DFT results

Crystal & Space group & Case & Theory & Remark & max. atomic spin moment m$_{s}$ [Bohr magnetons] & experimental value \\
\hline
CaV$_{2}$O$_{6}$ & C2/m & rhenium substitutional on vanadium ($\mathrm{Re_{V}}$), 25% Re doping & DFT-r2SCAN & doubtful & 0.483 & - \\
YGe$_{2}$NbO$_{8}$ & I-4m2 & iron substitutional on germanium ($\mathrm{Fe_{Ge}}$) (site 1 of 2), 1-in-6 replacement & LAK & - & 3.385 & - \\
sinoite (Si$_{2}$N$_{2}$O) & - & tungsten substitutional on silicon ($\mathrm{W_{Si}}$), 1-in-24 replacement & DFT-PBEsol & doubtful: two programs disagree under PBEsol & 0.812 & - \\
Pr$_{2}$O$_{2}$S & P-3m1 & (11-20) surface plane, 3.9 Å thick & HISS & - & 1.852 & - \\
trirutile-type NiTa$_{2}$O$_{6}$ & - & - & LDA+U & - & 1.700 & ordered moment = 1.6 μB (for Ni, 1.5 K, neutron powder diffraction) \\
Tl$_{2}$MnBrCl$_{5}$ & I4mm & - & DFT-HSE06 & - & 3.243 & - \\
Ge$_{2}$SnF$_{8}$ & C2/m & oxygen substitutional on fluorine ($\mathrm{O_{F}}$) (site 3 of 3), 1-in-24 replacement & r²SCAN+rVV10 & doubtful: differences from other cells or methods may come from unequal k-meshes, smearings or other settings & 0.182 & - \\
Rb$_{2}$PuCl$_{6}$ & P-3m1 & (10-10) surface plane, 12.5 Å thick & PBEsol+U & - & 3.991 & - \\